When KAg2YCl6 [R-3] is calculated with evGW@r²SCAN, the theoretical energy gap is 6.47 eV.
We ran DFT-r2SCAN on Zr₄C₂SbTe [P6̄m2, #187] and found that its theoretical energy gap is 0.00 eV.
We ran DFT-HSE06 on SrCdSbH [P3m1, #156] (on the lattice of SrZnSbH) and found that its theoretical energy gap is 1.68 eV.
When Cd₂HgMgS₄ [Pmm2, #25] is calculated with GW (G0W0@PBEsol), the theoretical energy gap is 1.76 eV.
When Y₂B [R3̄m, #166] is calculated with DFT-HSE06, the theoretical energy gap is 0.00 eV.
When CuAlS₂ [Pm, #6] (at 0.5 GPa) is calculated with HSE06+D3(BJ), the theoretical energy gap is 2.52 eV. Measurements on CuAlS2 (I-42d) at ambient pressure find a band gap of 3.45 eV.
When zinc-blende ZnS [F-43m] (+1% biaxial strain in the (110) plane) is calculated with GLLB-SC, the theoretical energy gap is 3.49 eV. Measurements on unstrained ZnS (F-43m) find a band gap of 3.7 eV (295 K, optical transmission).
We ran HISS on Mg₆Pd₂Cu [P3̄m1, #164] and found that its theoretical energy gap is 0.00 eV.